First-principles data

When purple plague (Al₂Au) is calculated with r²SCAN, the cell volume per atom is 18.1 Å³ per atom. Measurements on it find a volume of 18.00 Å³/atom (diffraction).